Computed values

FeSb2 in I4/mcm, on the lattice of FeBi2 by HISS (remark: doubtful; without LO-TO splitting) → top optical phonon 129 cm-1; vs observed: unstrained FeSb2 (orthorhombic Pnnm): highest zone-centre phonon = 269.1 cm⁻¹ (single crystal, 295 K, infrared reflectance)
Cu1 Hf1 Ni1 Pt1 in No. 216 by hybrid DFT (HSE06) (remark: without LO-TO splitting) → top optical phonon 175 cm-1
Na1 Rb1 Se1 in No. 129 by PET-OMat-S (machine-learned potential) (remark: without LO-TO splitting) → top optical phonon 189 cm-1
S3 Se3 Sn1 Zr2 in No. 156 by rVV10 (remark: without LO-TO splitting) → top optical phonon 322 cm-1
MnAlGe in I4mm by DFT-LDA (remark: without LO-TO splitting) → top optical phonon 406 cm-1
ScSbO4 in C2/m by SevenNet-l3i5 (machine-learned potential) (remark: without LO-TO splitting) → top optical phonon 839 cm-1
ordered Ta0.5Nb0.5Mn in No. 123, on the lattice of HfNbMn2 by DFT (r2SCAN) (remark: without LO-TO splitting) → top optical phonon 281 cm-1
B2 Ba1 O5 Sr1 in No. 1 by DFT (PBEsol) (remark: without LO-TO splitting) → top optical phonon 1346 cm-1
molybdenum triselenide in No. 182 by DFT (r2SCAN) (remark: doubtful: the cell's symmetry or starting geometry may have kept it from a lower structure; without LO-TO splitting) → top optical phonon 277 cm-1
Cd2 Hg1 Se4 Zn1 in No. 8, -1.6% biaxial strain in the (001) plane by DFT (PBEsol) (remark: without LO-TO splitting) → top optical phonon 214 cm-1
Ag1 Bi1 O1 Te1 in No. 129, +1.5% shear strain between [001] and [110] by SevenNet-l3i5 (machine-learned potential) (remark: doubtful: the differences between the cells may be largely numerical noise or rounding; without LO-TO splitting) → top optical phonon 354 cm-1
Ca1 Cu1 P1 in No. 194 by DFT (r2SCAN) (remark: without LO-TO splitting) → top optical phonon 299 cm-1
B2 PdAl, +3.38% shear strain between [110] and [001] by AM05 (remark: without LO-TO splitting) → top optical phonon 267 cm-1
tetragonal copper nitroprusside (FeCuC5N6O) by SevenNet-l3i5+D3(BJ) (machine-learned potential) (remark: without LO-TO splitting) → top optical phonon 2278 cm-1
Cs2RbTlCl4 in I4/mmm, +2% uniaxial strain along [001] by DFT-LDA (remark: without LO-TO splitting) → top optical phonon 153 cm-1
ordered Zr3In0.5Al0.5 in No. 200 by DFT (PBEsol) (remark: without LO-TO splitting) → top optical phonon 239 cm-1
HgTe in P42/mnm by DFT (r2SCAN) (remark: without LO-TO splitting) → top optical phonon 135 cm-1; vs observed: HgTe (zinc blende, F-43m): highest zone-centre phonon = 116 cm⁻¹ (film, 1.5 K, resonant Raman scattering)
Ga4In2PSb5 in P3m1, -2.4% biaxial strain in the (11-20) plane by DFT (r2SCAN) (remark: without LO-TO splitting) → top optical phonon 356 cm-1
Au2 Ba1 P4 in No. 70, +1% biaxial strain in the (010) plane by hybrid DFT (HSE06) (remark: without LO-TO splitting) → top optical phonon 470 cm-1
zinc hexafluorostannate in No. 225 by PBEsol+D3(BJ)-ATM (remark: without LO-TO splitting) → top optical phonon 637 cm-1
Ge1 Li2 Pb1 Se4 in No. 121 by rev-vdW-DF2 (remark: without LO-TO splitting) → top optical phonon 351 cm-1
Mo3 Se7 Ta1 Te1 in No. 156, at 4.5 GPa by rVV10 (remark: without LO-TO splitting) → top optical phonon 328 cm-1
CdI2-type hafnium(IV) selenide, -0.8% uniaxial strain along [11-20] by r²SCAN+D3(BJ) (remark: without LO-TO splitting) → top optical phonon 225 cm-1
In1 Pd1 Zr6 in No. 200 by PET-MAD-S 1.6 (machine-learned potential) (remark: without LO-TO splitting) → top optical phonon 205 cm-1
B2 N1 P1 in No. 115, +1% biaxial strain in the (001) plane by DFT (PBEsol) (remark: without LO-TO splitting) → top optical phonon 899 cm-1
Hf1 Si1 W1 in No. 62 by DFT (PBEsol) (remark: without LO-TO splitting) → top optical phonon 421 cm-1
C4 S6 in No. 14 by SevenNet-0+D3(BJ) (machine-learned potential) (remark: without LO-TO splitting) → top optical phonon 1526 cm-1
As2 Ba3 Br3 P1 Sr3 in No. 8, +2.4% biaxial strain in the (010) plane by DFT (PBEsol) (remark: without LO-TO splitting) → top optical phonon 212 cm-1
Bi1 In1 O4 in No. 13, +3% biaxial strain in the (001) plane by DFT (r2SCAN) (remark: without LO-TO splitting) → top optical phonon 633 cm-1
tantalum monophosphide in No. 109, +1.6% biaxial strain in the (001) plane by MACE-MPA-0 (machine-learned potential) (remark: without LO-TO splitting) → top optical phonon 329 cm-1; vs observed: unstrained TaP (I41md): highest zone-centre phonon = 411 cm⁻¹ (single crystal, Raman at room temperature)
CsTl2NbSe4 in I-42m, on the lattice of RbTl2NbSe4 by DFT (PBEsol) (remark: without LO-TO splitting) → top optical phonon 315 cm-1
BaTa2O6 in P-31m by SevenNet-l3i5 (machine-learned potential) (remark: without LO-TO splitting) → top optical phonon 732 cm-1